Calculated properties

## Ti4Sb3 (I-43d)
PBE results
net magnetic moment μ: 0.00 μB/atom

## lanthanum molybdenum nitride LaMoN3 (R3c)
r2SCAN+D4 results
theoretical density: 7.08 g/cc
decomposition energy ΔEd (compound minus competing phases): -65 meV/atom

## barium copper niobium selenide BaCuNbSe4 (I-4)
DD-r2SCANH with spin-orbit coupling results
minimum direct energy gap less the fundamental gap with the dielectric-dependent hybrid DD-r²SCANH: 0.35 eV

## Lu-Zn compound LuZn2 (Fd-3m)
r2SCAN results
K0: 84 GPa

## MoTeS (F-43m)
r2SCAN+D4 results
remark: the magnetic order is undecided
maximum atomic magnetic moment μ_max: 0.11 Bohr magnetons
μ_0M_s: 0.03 T
abs((N_↑ − N_↓)/(N_↑ + N_↓)) at EF: 4 %
ferromagnetic stabilization energy relative to the lowest competing magnetic order: 0.0 meV per magnetic atom

## sodium uranium osmium oxide NaUOsO6 (Pc)
r2SCAN+U results
heat of formation: -2.22 eV atom⁻¹

## BaYCuTe3 (Cmcm)
r2SCAN+rVV10 results
volume: 30.9 Å³ per atom
observed: volume = 30.44 Å³/atom (diffraction)

## ZnSi3C2N2 (P-4m2)
r2SCAN results
net magnetic moment μ: 0.00 μB/atom

## rubidium aluminum fluoride RbAlF4 (P4/mmm)
r2SCAN results
calculated band gap Eg: 6.75 eV

## ordered RbW1.5Mo1.5Te3 (P-6)
r2SCAN results
net magnetic moment μ: 0.00 μB/atom

## LuAcWO6 (P-6c2)
r2SCAN results
K0: 128 GPa

## Hf-Pd-Al-Bi compound Hf2Pd2AlBi (I-42d)
r2SCAN results
theoretical density: 10.66 g/cc
decomposition energy ΔEd (compound minus competing phases): 14 meV/atom
cohesive energy (E_coh): 5.09 eV atom⁻¹

## Ti3B4C (P6_3/mmc)
r2SCAN results
net magnetic moment μ: 0.00 μB/atom

## praseodymium rhodium arsenide PrRh2As2 (P4/nmm)
r2SCAN results
volume: 18.3 Å³ per atom

## O3-NaScO2 (R-3m)
PBE0 results
calculated band gap Eg: 6.62 eV

## Ba4Co2Ga2O11 (R-3m)
r2SCAN+U results
net magnetic moment μ: 0.00 μB/atom